Formula, Symmetry, Case, Functional, Result, observed
SrPt₂O₆, No. 162, -, DFT (r2SCAN), second-order elastic constant C33 95.97 GPa; second-order elastic constant C44 36.88 GPa; Poisson's ratio from the Hill-averaged bulk and shear moduli 0.337; polycrystalline P-wave velocity 4.467 km s⁻¹; polycrystalline transverse sound velocity 2.213 km s⁻¹; θ_D from elastic constants 305.6 K, -
Sc₃Ga₂N₅, No. 119, on the lattice of In3Ga2N5, DFT (PBEsol), second-order elastic constant C33 189.8 GPa; second-order elastic constant C44 70.42 GPa; Poisson's ratio from the Hill-averaged bulk and shear moduli 0.305; polycrystalline P-wave velocity 7.021 km s⁻¹; polycrystalline transverse sound velocity 3.717 km s⁻¹; θ_D from elastic constants 516.5 K, -
Nb₄CrCuB₄, No. 83, -, DFT (r2SCAN), second-order elastic constant C33 450.6 GPa; second-order elastic constant C44 223.7 GPa; Poisson's ratio from the Hill-averaged bulk and shear moduli 0.221; polycrystalline P-wave velocity 8.020 km s⁻¹; polycrystalline transverse sound velocity 4.801 km s⁻¹; θ_D from elastic constants 702.1 K, -
Hf3Ga2, P4/mbm, -, DFT (r2SCAN), second-order elastic constant C33 158.9 GPa; second-order elastic constant C44 108.8 GPa; Poisson's ratio from the Hill-averaged bulk and shear moduli 0.250; polycrystalline P-wave velocity 4.453 km s⁻¹; polycrystalline transverse sound velocity 2.571 km s⁻¹; θ_D from elastic constants 317.9 K, -
MgZrCu, No. 129, -, DFT (r2SCAN), second-order elastic constant C33 106.3 GPa; second-order elastic constant C44 62.27 GPa; Poisson's ratio from the Hill-averaged bulk and shear moduli 0.236; polycrystalline P-wave velocity 5.044 km s⁻¹; polycrystalline transverse sound velocity 2.966 km s⁻¹; θ_D from elastic constants 369.1 K, -
Pd₅Au, No. 123, -, DFT (r2SCAN), second-order elastic constant C33 202.5 GPa; second-order elastic constant C44 67.49 GPa; Poisson's ratio from the Hill-averaged bulk and shear moduli 0.397; polycrystalline P-wave velocity 4.210 km s⁻¹; polycrystalline transverse sound velocity 1.740 km s⁻¹; θ_D from elastic constants 235.9 K, -
ScTi3N4, P63/mmc, -, DFT (PBEsol), second-order elastic constant C33 524.2 GPa; second-order elastic constant C44 186.4 GPa; Poisson's ratio from the Hill-averaged bulk and shear moduli 0.224; polycrystalline P-wave velocity 9.981 km s⁻¹; polycrystalline transverse sound velocity 5.953 km s⁻¹; θ_D from elastic constants 920.5 K, -
SiSe2, P-3m1, -, optB88-vdW, second-order elastic constant C33 33.91 GPa; second-order elastic constant C44 9.01 GPa; Poisson's ratio from the Hill-averaged bulk and shear moduli 0.240, -
AgHg₂GaS₄, No. 121, -, DFT (r2SCAN), second-order elastic constant C33 73.38 GPa; second-order elastic constant C44 23.16 GPa; Poisson's ratio from the Hill-averaged bulk and shear moduli 0.375; polycrystalline P-wave velocity 3.727 km s⁻¹; polycrystalline transverse sound velocity 1.665 km s⁻¹; θ_D from elastic constants 194.5 K, -
Zr₂CoAs₂, No. 194, -, hybrid DFT (HSE06), second-order elastic constant C33 187.2 GPa; second-order elastic constant C44 112.5 GPa; largest single-site spin moment (m_max) 1.181 μB; Poisson's ratio from the Hill-averaged bulk and shear moduli 0.263; polycrystalline P-wave velocity 5.859 km s⁻¹; polycrystalline transverse sound velocity 3.323 km s⁻¹, -
alpha-quartz GeO2, P3121, -, WC, second-order elastic constant C33 114.1 GPa; second-order elastic constant C44 23.75 GPa; Poisson's ratio from the Hill-averaged bulk and shear moduli 0.293; polycrystalline P-wave velocity 3.950 km s⁻¹; polycrystalline transverse sound velocity 2.138 km s⁻¹; θ_D from elastic constants 300.2 K, "C33 = 118.8 GPa (single crystal, Brillouin scattering), C44 = 38.6 GPa (single crystal, Brillouin scattering), longitudinal speed of sound = 4.1 km/s (α-quartz, polycrystal), transverse speed of sound = 2.55 km/s (α-quartz, polycrystal); GeO2 (amorphous): Poisson's ratio = 0.192, Debye temperature = 309 K (low-temperature limit)"
RhNi3Al4, P4/mmm, -, DFT (PBEsol), second-order elastic constant C33 236.8 GPa; second-order elastic constant C44 124.3 GPa; Poisson's ratio from the Hill-averaged bulk and shear moduli 0.321, -
B₃Al₃As₂Sb₄, No. 156, -, DFT (r2SCAN), second-order elastic constant C33 202.3 GPa; second-order elastic constant C44 35.34 GPa; Poisson's ratio from the Hill-averaged bulk and shear moduli 0.269; empirical-model Hv 5.783 GPa; polycrystalline P-wave velocity 5.072 km s⁻¹; polycrystalline transverse sound velocity 2.853 km s⁻¹, -
Ti2MnRh2NiGa2, P-4m2, -, DFT (r2SCAN), second-order elastic constant C33 279.7 GPa; second-order elastic constant C44 114.2 GPa; Poisson's ratio from the Hill-averaged bulk and shear moduli 0.312; polycrystalline P-wave velocity 6.097 km s⁻¹; polycrystalline transverse sound velocity 3.186 km s⁻¹; θ_D from elastic constants 448.6 K, -
CuAuNiSn₂, No. 156, -, hybrid DFT (HSE06), second-order elastic constant C33 209.7 GPa; second-order elastic constant C44 35.78 GPa; Poisson's ratio from the Hill-averaged bulk and shear moduli 0.338; polycrystalline P-wave velocity 3.938 km s⁻¹; polycrystalline transverse sound velocity 1.950 km s⁻¹; θ_D from elastic constants 250.4 K, -
CuCd₂ScTe₄, No. 121, on the lattice of CuCd2GaTe4, hybrid DFT (HSE06), second-order elastic constant C33 60.40 GPa; second-order elastic constant C44 15.01 GPa; Poisson's ratio from the Hill-averaged bulk and shear moduli 0.405; polycrystalline P-wave velocity 3.472 km s⁻¹; polycrystalline transverse sound velocity 1.390 km s⁻¹; θ_D from elastic constants 148.7 K, -